* Na2Ca2AsP (No. 115): r2SCAN+D3(BJ) volume 26.1 Å³ per atom
* lithium zinc aluminum oxide (LiZn2AlO4) (No. 121): optB88-vdW volume 11.3 Å³ per atom
* NiSn2 (I4/mcm): PET-OMat-S (machine-learned potential) volume 19.4 Å³ per atom
* cadmium mercury copper sulfide (Cd2HgCu2S5) (No. 160): HSE06 hybrid DFT volume 22.1 Å³ per atom
* M'-GdTaO4, (001) in-plane biaxial strain of -1%: DFT (PBEsol) volume 12.3 Å³ per atom; vs measured: unstrained GdTaO4 (P2/c): volume 12.61 Å³/atom (diffraction)
* wurtzite ZnSe, +0.5% uniaxial deformation along [11-20]: r2SCAN meta-GGA volume 22.8 Å³ per atom; vs measured: unstrained ZnSe (P63mc): volume 22.39 Å³/atom (diffraction)
* Pt2Al3 intermetallic (No. 164): DFT (PBEsol) volume 15.9 Å³ per atom
* CoCrN2 (P63mc): r2SCAN meta-GGA volume 8.4 Å³ per atom
* ZnRh2In intermetallic (No. 225): TM volume 14.8 Å³ per atom
* Cs2Rb2MgCd3P4 (No. 42): r2SCAN meta-GGA volume 28.8 Å³ per atom
* HgAl2Se4 (P-42m): HSE06 hybrid DFT volume 26.1 Å³ per atom; vs measured: HgAl2Se4 (I-4): volume 24.99 Å³/atom (diffraction)
* zirconium titanium selenide (ZrTi2Se6) (No. 164): DFT-LDA volume 21.2 Å³ per atom